Computed values

When hexagonal intermetallic ScMnPb (P6_3/mmc, no. 194) is calculated with DFT (r2SCAN), the lattice constant a is 4.775 Å, the lattice constant c is 6.291 Å, the density is 8.209 g/cm³ and the mean distance to the nearest neighbour is 2.887 Å.

We ran DFT (r2SCAN) on powellite (calcium molybdenum oxide) and found that its lattice constant a is 5.226 Å, its lattice constant c is 11.38 Å, its density is 4.274 g/cm³, its mean distance to the nearest neighbour is 1.888 Å, its shortest distance from Ca to its first shell of neighbours is 2.443 Å and its longest distance from Ca to its first shell of neighbours is 2.465 Å. In the lab, it shows a = 5.228, c = 11.438 Å (tetragonal scheelite, powder XRD) and a density of 4.26 g/cm³ (powellite).

When RbLaIn2Cl6 (R3) is calculated with DFT (r2SCAN), the lattice constant a is 8.060 Å, the lattice constant c is 19.20 Å, the density is 3.075 g/cm³, the mean distance to the nearest neighbour is 2.903 Å, the shortest distance from La to its first shell of neighbours is 2.781 Å and the longest distance from La to its first shell of neighbours is 2.829 Å.

We ran DFT (r2SCAN) on tetragonal intermetallic V2Cr3 (I4/mmm, no. 139) (biaxial ε_∥ = -1%, (110) plane) and found that its lattice constant a is 2.880 Å, its lattice constant c is 14.31 Å, its density is 7.214 g/cm³, its mean distance to the nearest neighbour is 2.447 Å, its shortest distance from Cr to its first shell of neighbours is 2.418 Å and its longest distance from Cr to its first shell of neighbours is 2.539 Å.

We ran DFT (r2SCAN) on Si2N2O (Cmc21) (-0.5% uniaxial strain along [001]) and found that its lattice constant a is 8.894 Å, its lattice constant b is 5.504 Å, its lattice constant c is 4.832 Å, its density is 2.813 g/cm³, its mean distance to the nearest neighbour is 1.662 Å and its shortest distance from O to its first shell of neighbours is 1.625 Å. Experiment gives Si2N2O (Cmc21) a = 8.871, b = 5.491, c = 4.85 Å (diffraction, on the paper's own axes). Experiment gives unstrained Si2N2O (Cmc21) a density of 2.8 g/cm³ (theoretical (fully dense) density).

We ran DFT (r2SCAN) on tetragonal cadmium tin sulfide Cd4SnS5 (I4/mmm, no. 139) and found that its lattice constant a is 3.918 Å, its lattice constant c is 27.47 Å, its density is 5.740 g/cm³, its mean distance to the nearest neighbour is 2.707 Å, its shortest distance from S to its first shell of neighbours is 2.690 Å and its longest distance from S to its first shell of neighbours is 2.835 Å.

When monoclinic ordered CdSe0.25Te0.75 (Pm, no. 6) is calculated with DFT (r2SCAN), the lattice constant a is 7.464 Å, the lattice constant b is 4.564 Å, the lattice constant c is 7.889 Å, the density is 5.631 g/cm³, the mean distance to the nearest neighbour is 2.750 Å and the β of the conventional cell is 90.03 °.

We ran DFT (r2SCAN) on hexagonal Nb4B2SnTe (P-6m2, no. 187) and found that its lattice constant a is 3.419 Å, its lattice constant c is 13.17 Å, its density is 7.966 g/cm³, its mean distance to the nearest neighbour is 2.441 Å, its shortest distance from B to its first shell of neighbours is 2.281 Å and its longest distance from B to its first shell of neighbours is 2.292 Å.

When hexagonal burnt lime (P6_3/mmc, no. 194) (biaxial ε_∥ = -0.75%, (0001) plane) is calculated with DFT (r2SCAN), the lattice constant a is 3.282 Å, the lattice constant c is 5.812 Å, the density is 3.434 g/cm³, the mean distance to the nearest neighbour is 2.388 Å, the shortest distance from Ca to its first shell of neighbours is 2.388 Å and the longest distance from Ca to its first shell of neighbours is 2.388 Å. Measurements on unstrained CaO (lime, cubic, Fm-3m) find a density of 3.4 g/cm³.

When trigonal HfPt2S3Se3 (P3m1, no. 156) is calculated with r2SCAN+D3(BJ), the lattice constant a is 3.637 Å, the lattice constant c is 16.50 Å, the density is 7.918 g/cm³ and the mean distance to the nearest neighbour is 2.497 Å.

We ran DFT (r2SCAN) on Na2TaBiO6 (R3) (-0.8% biaxial strain in the (0001) plane) and found that its lattice constant a is 5.527 Å, its lattice constant c is 13.93 Å, its density is 7.193 g/cm³, its mean distance to the nearest neighbour is 2.049 Å, its shortest distance from Bi to its first shell of neighbours is 2.066 Å and its longest distance from Bi to its first shell of neighbours is 2.103 Å.

We ran hybrid DFT (HSE06) on orthorhombic Sn3Si2Ge (Imm2, no. 44) and found that its lattice constant a is 4.276 Å, its lattice constant b is 12.73 Å, its lattice constant c is 6.051 Å, its density is 4.888 g/cm³, its mean distance to the nearest neighbour is 2.513 Å and its shortest distance from Si to its first shell of neighbours is 2.411 Å.

We ran hybrid DFT (HSE06) on cubic titanium rhodium arsenide TiRhAs (F-43m, no. 216) (under uniaxial strain of -1% in the [111] direction) and found that its lattice constant a is 5.816 Å, its density is 7.622 g/cm³, its mean distance to the nearest neighbour is 2.505 Å, its shortest distance from Ti to its first shell of neighbours is 2.502 Å, its longest distance from Ti to its first shell of neighbours is 2.524 Å and its mean transverse strain is 0.301 %.

When Ti3S2Se4 (P3m1) is calculated with r2SCAN+D3(BJ), the lattice constant a is 3.489 Å, the lattice constant c is 17.85 Å, the density is 4.621 g/cm³, the mean distance to the nearest neighbour is 2.486 Å, the shortest distance from Se to its first shell of neighbours is 2.534 Å and the longest distance from Se to its first shell of neighbours is 2.561 Å.

When Li2CaMgBr4Cl2 (P1) (-1% uniaxial strain along [010]) is calculated with DFT (r2SCAN), the lattice constant a is 6.698 Å, the lattice constant b is 6.734 Å, the lattice constant c is 7.319 Å, the density is 3.156 g/cm³, the mean distance to the nearest neighbour is 2.551 Å and the shortest distance from Ca to its first shell of neighbours is 2.704 Å.

We ran DFT (r2SCAN) on rhombohedral ordered Cd0.75Hg0.25S0.5Te0.5 (R3m, no. 160) and found that its lattice constant a is 4.398 Å, its lattice constant c is 43.24 Å, its density is 5.895 g/cm³ and its mean distance to the nearest neighbour is 2.627 Å.

We ran DFT (r2SCAN) on orthorhombic ordered Sr0.5Ca0.5IrFeGe2 (C222, no. 21) and found that its lattice constant a is 5.795 Å, its lattice constant b is 10.80 Å, its lattice constant c is 5.823 Å, its density is 8.336 g/cm³ and its mean distance to the nearest neighbour is 2.606 Å.

When monoclinic ordered Ca2SiSe3.5S0.5 (Pm, no. 6) (biaxial ε_∥ = +1.6%, (100) plane) is calculated with DFT (r2SCAN), the lattice constant a is 6.165 Å, the lattice constant b is 10.07 Å, the lattice constant c is 6.336 Å, the density is 3.634 g/cm³, the mean distance to the nearest neighbour is 2.420 Å and the shortest distance from Se to its first shell of neighbours is 2.271 Å.

We ran DFT (r2SCAN) on orthorhombic intermetallic Co5Ti (Amm2, no. 38) (remark: doubtful) and found that its lattice constant a is 4.042 Å, its lattice constant b is 7.627 Å, its lattice constant c is 4.411 Å, its density is 8.366 g/cm³, its mean distance to the nearest neighbour is 2.476 Å and its mean distance from Ti to its 12 nearest neighbours is 2.553 Å.

When rhombohedral GaAl2B2Sb5 (R3m, no. 160) (under uniaxial strain of -1.5% in the [0001] direction) is calculated with DFT (r2SCAN), the lattice constant a is 4.115 Å, the lattice constant c is 50.11 Å, the density is 5.112 g/cm³, the mean distance to the nearest neighbour is 2.440 Å, the shortest distance from Ga to its first shell of neighbours is 2.565 Å and the longest distance from Ga to its first shell of neighbours is 2.599 Å.

When orthorhombic iridium gallium boride Ir3Ga2B (Pmm2, no. 25) is calculated with DFT (r2SCAN), the lattice constant a is 2.832 Å, the lattice constant b is 2.914 Å, the lattice constant c is 9.604 Å, the density is 15.23 g/cm³ and the mean distance to the nearest neighbour is 2.394 Å.

When orthorhombic potassium cadmium telluride K2CdTe2 (Ibam, no. 72) is calculated with DFT (r2SCAN), the lattice constant a is 7.496 Å, the lattice constant b is 14.28 Å, the lattice constant c is 7.199 Å, the density is 3.842 g/cm³ and the mean distance to the nearest neighbour is 3.136 Å.

We ran DFT (r2SCAN) on m-zirconium(IV) oxide (under an applied pressure of 10 GPa) and found that its lattice constant a is 5.018 Å, its lattice constant b is 5.229 Å, its lattice constant c is 5.107 Å, its density is 6.162 g/cm³, its mean distance to the nearest neighbour is 2.054 Å and its shortest distance from O to its first shell of neighbours is 2.024 Å. Experiment gives ZrO2 (P21/c) a = 5.147, b = 5.205, c = 5.319 Å (powder XRD, on the paper's own axes). Experiment gives ZrO2 (monoclinic, P21/c) at ambient pressure a density of 5.73 g/cm³.

We ran DFT (r2SCAN) on tetragonal intermetallic YZrIr2Al (I-4m2, no. 119) (under uniaxial strain of +2.4% in the [001] direction) and found that its lattice constant a is 4.091 Å, its lattice constant c is 11.94 Å, its density is 9.836 g/cm³, its mean distance to the nearest neighbour is 2.745 Å, its shortest distance from Al to its first shell of neighbours is 2.638 Å and its longest distance from Al to its first shell of neighbours is 2.893 Å.